PET-OMAD-S (machine-learned potential) gives Zn3CdSe4 (space group Cm) a polycrystalline shear wave velocity of 2.048 km/s and an elastic Debye temperature θ_D of 237.7 K.
GFN1-xTB (tight binding) gives zinc-blende GaP (-1% (111) biaxial strain) an E(ε) − E(0) of 2.187 meV atom⁻¹ and an average in-plane normal stress (+ tensile, − compressive) of -1.589 GPa.
HSE06@PBE gives CaAlSiH (space group #156) (under biaxial strain of -3% in the (0001) plane, other dimensions fixed) a calculated band gap of 0.82 eV.
DFT (LDA) predicts that Ti3BPb (space group #221) (fixed Sc3BPb cell) has a density of states N(E) averaged over approximately E_F ± 0.2 eV of 1.009 states/eV per atom and a highest spin moment of any atom of 0.000 μB.
DFT (LDA) gives BeSO4 (space group #82) (-2.4% (001) biaxial strain) (remark: doubtful) a reciprocal of the direction-averaged inverse hole effective mass of 3.524 mₑ.
DFT-PBE gives RhAl (space group #156) a V/N of 14.8 Å^3/atom.
DFT-PBEsol predicts that fluorite-type LaH2 (space group Fm-3m) has a room-temperature resistivity of 16.3 micro-ohm cm. In experiments on it, the resistivity is 30 μΩ cm (295 K).
PET-OMAD-S (machine-learned potential) gives LaScAs2 (space group #123) a K_0 of 64 GPa.